First-principles data

With PBEsol+DMFT, we obtain for Mg3TaRh4 (R-3m, no. 166) a long-time d-shell moment in the paramagnet (maximum over sites) of 0.028 μB, a largest equal-time local magnetic moment of any d shell of 1.129 μB and a quasiparticle mass renormalization of 1.045.
With BEEF-vdW, we obtain for NaLiSe2 (P-6m2, no. 187) (remark: without LO-TO splitting) an ω_max(Γ) of 290 cm-1.
With DFT-PBEsol, we obtain for Mg2CdZnS4 (P-4m2, no. 115) a C33 of 79.74 GPa, a C44 of 28.55 GPa, a VRH Poisson's ratio of 0.354, a vL (polycrystal) of 5.218 km/s, a transverse sound velocity vt of the polycrystalline aggregate of 2.482 km/s and a θD from the mean sound velocity of 295.8 K.
Calculations on InGeSbS (P3m1, no. 156) with rev-vdW-DF2 (remark: doubtful: the gap is so narrow that the bands may be inverted) yield a harmonic average of the effective mass of holes over crystal directions of 0.186 m₀.
Calculations on SrPd2P2 (P4/mmm) with DFT (r2SCAN) yield a ρλ product along [001] of 15.01 10⁻¹⁶ Ω m².
Calculations on Cu5Ga (Cmmm, no. 65) with hybrid DFT (HSE06) yield a density of states N(E) averaged over approximately EF ± 0.2 eV of 0.228 states/eV per atom.
Calculations on TiTaCo2Si2 (Amm2, no. 38) with DFT (r2SCAN) (remark: without LO-TO splitting) yield an ω_max(Γ) of 440 cm-1.
Calculations on scandium sesquiselenide (R-3, no. 148) with DFT-PBEsol (remark: doubtful) yield a static relative permittivity of 23.9.
Calculations on Ga2Al2TeS3Se2 (P1, no. 1) with DFT (r2SCAN) yield a crystallographic density Dx of 3.808 g/cc, a mean nearest-neighbor separation of 2.297 angstrom, a lattice parameter along the a axis of 6.672 angstrom, a b of 6.697 angstrom, a c lattice constant of 6.843 angstrom and a S–neighbour distance averaged over the 2 closest atoms of 2.240 angstrom.
With DFT (r2SCAN), we obtain for BaSr3CaO5 (Cm, no. 8) a crystallographic density Dx of 4.983 g/cc, a mean nearest-neighbor separation of 2.476 angstrom, a lattice parameter along the a axis of 11.52 angstrom, a b of 5.191 angstrom, a c lattice constant of 8.169 angstrom and a lattice angle β of the conventional cell of 134.8 °.
With rev-vdW-DF2, we obtain for Sb2Se2Te (R-3m) a volume per atom of 28.9 A^3/atom. Experimentally, Sb2Se2Te (R3m) has a volume of 28.79 Å³/atom (diffraction).
With hybrid DFT (HSE06), we obtain for LuCuSn (P6_3/mmc, no. 194) a theoretical energy gap of 0.00 eV.
Calculations on Hf3N4 (R-3m) with DFT-PBEsol (remark: without LO-TO splitting) yield an ω_max(Γ) of 718 cm-1.
With PBEsol+D3(BJ), we obtain for Rb2AgF5 (P4/mmm) (remark: doubtful: it includes the strain energy of another functional's geometry) a heat of formation of -1.96 eV/atom.
With DFT-PBEsol, we obtain for K2Au2SeS (Pmc2_1, no. 26) a volume per atom of 31.7 A^3/atom.
Calculations on YLiSTe (R-3m, no. 166) with BEEF-vdW yield a harmonic average of the effective mass of holes over crystal directions of 0.651 m₀.
Calculations on AuCu2PSe4 (I-42m) with DFT (r2SCAN) yield a lattice parameter along the a axis of 5.710 angstrom, a c lattice constant of 10.60 angstrom, a crystallographic density Dx of 6.448 g/cc, a mean nearest-neighbor separation of 2.350 angstrom and a Cu–neighbour distance averaged over the 4 closest atoms of 2.397 angstrom.
Calculations on Zr2CrAu (Fm-3m, no. 225) with PET-OMat-S (machine-learned potential) yield an incompressibility of 91 GPa.
Calculations on GaIn3As2PSb (Cm, no. 8) with PET-OMat-S (machine-learned potential) yield a volume per atom of 28.9 A^3/atom.
With hybrid DFT (HSE06), we obtain for Sr2CdO3 (Immm, no. 71) a theoretical smallest direct gap of 2.123 eV and a harmonic average of the effective mass of holes over crystal directions of 1.461 m₀.
With hybrid DFT (HSE06), we obtain for BeZn2CdTe4 (Pm) a volume per atom of 28.6 A^3/atom.
With DFT (r2SCAN), we obtain for K4CdP2 (R-3m, no. 166) a volume per atom of 36.1 A^3/atom.
Calculations on ZrAg5Sb (P4/mmm, no. 123) with hybrid DFT (HSE06) yield a lowest zone-centre optic mode frequency (negative when imaginary) of 48.62 cm-1.
Calculations on TiSi2S6 (P-31m, no. 162) with vdW-DF2 yield an incompressibility of 84 GPa.